NaZn2GaO4 (I-42m, #121), +2% isotropic strain within the (110) plane / r2SCAN / atomic volume 12.5 Å³ per atom
ZrSiC2 (P63mc) / r2SCAN / formation energy -0.11 eV/atom
Mg2BiN3 (Cmc21) / r2SCAN (remark: doubtful) / static dielectric constant ε_0 11.1
BaCu2As2 (P4/mmm), on the lattice of BaPd2As2 / r2SCAN / average nearest-neighbor distance ⟨d_NN⟩ 2.763 Å / mean Cu-site bond distance (CN = 4) 2.592 Å
Lu2AlGaW2O12 (P-3, #147) / HSE06 / computed VBM–CBM gap 4.99 eV
Al5P2As3 (I-4m2, #119), -2% isotropic strain within the (110) plane / r2SCAN / softest optical mode frequency at q = 0 (negative if unstable) 81.43 cm-1 / average high-frequency dielectric constant 7.819 / isotropically averaged refractive index n(λ → ∞) 2.796
Hf2GaBi3 (P-4m2, #115), -1.5% isotropic strain within the (001) plane / PET-MAD-S 1.6 (machine-learned potential) / softest optical mode frequency at q = 0 (negative if unstable) 53.37 cm-1
Hf3ZrN4Se2 (Cm, #8) / HSE06 / calculated density 9.303 g/cm3 / average nearest-neighbor distance ⟨d_NN⟩ 2.283 Å / cell length a 14.66 Å / b lattice parameter 3.615 Å / c lattice constant 6.260 Å / conventional unit cell angle β 115.3 deg
stannite Cu2HgGeS4 (I-42m, #121) / r²SCAN+rVV10 / atomic volume 19.6 Å³ per atom; vs experiment: volume = 19.84 Å³/atom (diffraction)
Pt3B (P6_322, #182) / PET-OMAD-S (machine-learned potential) / softest optical mode frequency at q = 0 (negative if unstable) 40.62 cm-1
SrOs2O6 (P-31m, #162) / PBEsol / bulk modulus 100 GPa
Cu2B2STe3 (C2, #5) / PET-MAD-S 1.6 (machine-learned potential) / formation energy -0.02 eV/atom
NaGdSe2 (R-3m, #166) / PBEsol+SOC / magnetic moment per atom 1.74 μB/atom
Al2InGaNSb3 (Amm2, #38) / PBEsol / formation energy 0.01 eV/atom
SbAsO4 (I4_1/a, #88) / LDA / effective mass of electrons 0.62 m_e
YAgSe2 (P2/m, #10) / PET-OMat-S+D3(BJ) (machine-learned potential) (remark: without LO-TO splitting) / top zone-centre optical mode 213 cm-1
SnAgGe (F-43m, #216) / PET-OMAD-S (machine-learned potential) (remark: without LO-TO splitting) / top zone-centre optical mode 134 cm-1
CuHgInTe2S (P1, #1) / r2SCAN / average distance from S to its 4 nearest neighbors 2.522 Å
Sr3Ga3Ge2SbO14 (P321, #150), +3% isotropic strain within the (0001) plane / r²SCAN+D3(BJ) / static dielectric constant ε_0 13.6
Au2Al (Fm-3m, #225) / PBEsol / density of states within about 0.2 eV of the Fermi energy 0.334 states/eV per atom / ⟨v_F⟩ 13.07 10⁵ m/s / direction-averaged Drude plasma frequency 9.217 eV / orientationally averaged ρλ figure of merit 7.704 10⁻¹⁶ Ω m²
Tl2Ga2S3Te (P3m1, #156), at a pressure of 1 GPa / GW (G0W0@PBE) / computed minimum direct band gap 0.314 eV
Ba2Al2O5 (I-42m, #121) / r2SCAN / formation energy -3.05 eV/atom
Ba2YAu5S6 (C2/m, #12), cell parameters taken from Ba2YAg5S6 / PBEsol / computed minimum direct band gap 0.832 eV
Zr3Ni2Ga (P4/mmm, #123) / HSE06 / bulk modulus 130 GPa
GdSc5TeO12 (P1, #1) / r2SCAN / effective mass of electrons 1.52 m_e
ZrSn2N4 (R3m, #160) / r2SCAN (remark: doubtful: two programs disagree under PBEsol) / formation energy -0.47 eV/atom
MgHgS2 (I41/amd) / BEEF-vdW (remark: without LO-TO splitting) / top zone-centre optical mode 251 cm-1
Sc2CSb (P6_3/mmc, #194) / rev-vdW-DF2 / atomic volume 17.8 Å³ per atom
Sc2CF2 (P-3m1, #164) / r2SCAN / formation energy -2.74 eV/atom
As4Se5 (P2_1/m, #11), at a pressure of 3 GPa / rVV10 / softest optical mode frequency at q = 0 (negative if unstable) 16.01 cm-1
YNi3Cu2 (P6/mmm, #191) / r²SCAN+rVV10 / density of states within about 0.2 eV of the Fermi energy 0.647 states/eV per atom
NiCo (Pm-3m, #221) / AM05 (remark: without LO-TO splitting) / top zone-centre optical mode 251 cm-1